Simulation summary

the equilibrium of donors and electrons gives AlN (F-43m) (density: 18, kelvin: 300, masses: electron 0.8 hole 8.53) a Fermi level at 300 K, below the conduction-band bottom of 0.09 eV and a share of the dopant's charge that native defects cancel of 0.0 %.
r2SCAN gives Al3GaN4 (I-42m) a p-type doping limit above the valence-band top of 0.28 eV and a n-type doping limit below the conduction-band bottom of -0.63 eV.
r2SCAN predicts that La2NiMnO6 (Fm-3m) has a density of 7.10 g/cm³, an energy above competing phases of 29 meV/atom and a cohesive energy of 6.09 eV/atom.
r2SCAN gives rocksalt EuO a formation energy of -3.03 eV/atom. When it is measured, the formation enthalpy is -587.4 kJ/mol (rock-salt, 298 K).
UppASD predicts that CaLaNiFeO6 (Pc) has a Curie temperature by spin Monte Carlo of 1234 K.
FDTD gives cubic perovskite SrNbO3 (Pm-3m) (thickness: 50) a share of daylight passed of 83.5 %, a share of sunlight's power passed of 54.1 % and a selectivity of 1.54.
r2SCAN predicts that NbO3Rb (R3m) has a magnetic moment of 0.00 μB/atom.
HSE06's form, relaxed predicts that B1 MgO (share: 39.0) has a hole self-trapping energy in the relaxed hybrid of 0.12 eV and a depth of the self-trapped hole's level in the relaxed hybrid of 1.36 eV.
a qubit's simulation predicts that Pb (Fm-3m) (resistance: 4, gap: 1.58) has a qubit's frequency of 44.7 GHz.
r2SCAN, averaged at 300 K predicts that rutile GeO2 has a mean hole mass of 1.39 mₑ.
r2SCAN predicts that MgZn2O3 (Imm2) has a magnetic moment of 0.00 μB/atom.
r2SCAN gives cubic Br3CsGe a computed band gap of 0.71 eV.
r2SCAN+rVV10 predicts that half-Heusler CdLiSb has a density of 5.45 g/cm³ and a cohesive energy of 2.37 eV/atom.
AMSET in r2SCAN predicts that cubic GaP has a mobility of electrons at 300 K of 364 cm²/(V s) and a mobility of holes at 300 K of 203 cm²/(V s). In the lab, it shows an electron mobility of 190 cm²/(V s) (zinc blende, 300 K) and a hole mobility of 150 cm²/(V s) (300 K, handbook's upper value for pure samples).
r2SCAN predicts that LiMnO4Si (P2_12_12_1) has a volume of 9.9 Å³/atom.
r2SCAN gives Eu2H2O (P-3m1) a largest atomic moment of 6.53 μB, a magnetisation of 2.22 T, a size of the spin polarisation at Fermi level of 100 % and a lead of parallel spins over the best other order of 32.8 meV per magnetic atom.